SnGeSSe [Pm, no. 6], +0.75% shear, axes [100] and [001] by HLE16 -> hole mass (harmonic mean over directions) 0.842 m_e
SnSi3Sb4S4 [P1, no. 1] by PBEsol+D3 (remark: doubtful: the gap is so narrow that the bands may be inverted) -> mean electron effective mass 0.28 m_e
Y4AsSb2Se [Cmmm, no. 65] by r²SCAN -> density of states within about 0.4 eV of the Fermi level 0.261 states/eV per atom, energy relative to the P2/m order 14.35 meV/atom
aluminum iron nickel carbide AlFeNi2C [P4/mmm, no. 123] by optB86b-vdW -> density of states within about 0.2 eV of the Fermi level 0.507 states/eV per atom, spin polarisation near the Fermi level 41.00 %, largest spin moment on one atom 1.086 μB
CrAs2S4 [P-1, no. 2] by BEEF-vdW (remark: doubtful: it includes the strain energy of another functional's geometry) -> formation energy -0.17 eV/atom
MoPt2Se4Te2 [Cm] by r2SCAN+rVV10 -> spin polarisation near the Fermi level 6.42 %, largest spin moment on one atom 1.086 μB
yttrium fluoride YF3 [P63/mmc, no. 194], using the PuF3 cell parameters by HSE06+BSE -> binding energy of the lowest direct exciton 1.850 eV, energy of the lowest bright exciton 7.549 eV, refractive index at 589 nm with excitons 1.656; vs observed: unstrained YF3 (Pnma): refractive index = 1.46 (at 2500 nm)
YCoGa5 [P4/mmm], +0.75% biaxial strain in the (001) plane by GGA-PBEsol -> density of states within about 0.2 eV of the Fermi level 0.275 states/eV per atom, energy relative to the unstrained cell 0.978 meV/atom, mean in-plane stress, positive in tension 1.463 GPa
AlPSiS [P3m1, no. 156] by r2SCAN+D3(BJ) -> volume 21.1 Å³/atom
Sc2TeS [P4/mmm, no. 123] by GGA-PBEsol -> volume 21.1 Å³/atom
calcium titanium oxide CaTiO3 [P4mm, no. 99] by GLLB-SC -> calculated band gap 4.43 eV; vs observed: CaTiO3 (Pnma): band gap = 3.6 eV (approximate)
Sr2ZrTiO6 [P4mm] by GGA-PBEsol -> lattice constant a 4.003 Å, lattice constant c 8.157 Å, density 5.213 g/cm³, mean distance to the nearest neighbour 2.101 Å
C10H8N3O6V [C2] by LDA -> calculated band gap 2.83 eV
rhombohedral WS2 by vdW-DF2 -> volume 20.1 Å³/atom; vs observed: volume = 17.74 Å³/atom (diffraction)
Ga2TeSe [Ima2, no. 46], +3% (001) biaxial strain by rMS-RPBEl -> mean in-plane stress, positive in tension 1.413 GPa
Pd-In-Sn compound Pd3InSn2 [P-6m2, no. 187], under 3 GPa by PET-OMat-S (machine-learned potential) -> volume 20.4 Å³/atom
La-Cu-Zn compound La3Cu2Zn4 [C2/m, no. 12] by GGA-PBEsol -> density of states within about 0.2 eV of the Fermi level 0.766 states/eV per atom
Sr-Pd-Cd-Al compound SrPd2CdAl [I-4m2, no. 119], using the SrPd2GaAl cell parameters by GGA-PBEsol -> bulk modulus 105 GPa
strontium bismuth tantalum oxide Sr2BiTaO6 [C2/m, no. 12] by GGA-PBEsol -> hole mass (harmonic mean over directions) 0.488 m_e, shear modulus (Hill average) 52.20 GPa, Young's modulus (Hill average) 138.9 GPa, Poisson's ratio (Hill average) 0.331, longitudinal speed of sound in a polycrystal 5.250 km/s
tin titanium hydride SnTiH6 [Fm-3m, no. 225] by rSCAN -> net magnetic moment 0.25 μB/atom
CrPt5 [Pm], +2.4% uniaxial strain along [010], other dimensions held by PET-OMat-S (machine-learned potential) -> energy relative to the unstrained cell 8.591 meV/atom, uniaxial stress, positive in tension 7.304 GPa
LaNiO3 [Imma] by LAK -> density of states within about 0.2 eV of the Fermi level 0.285 states/eV per atom
FeCoPI, sheet, +1% biaxial strain in its plane by GGA-PBEsol -> density of states within about 0.2 eV of the Fermi level 0.637 states/eV per atom
VSn2S4Se2 [C2/m, no. 12] by HSE06 -> net magnetic moment 0.12 μB/atom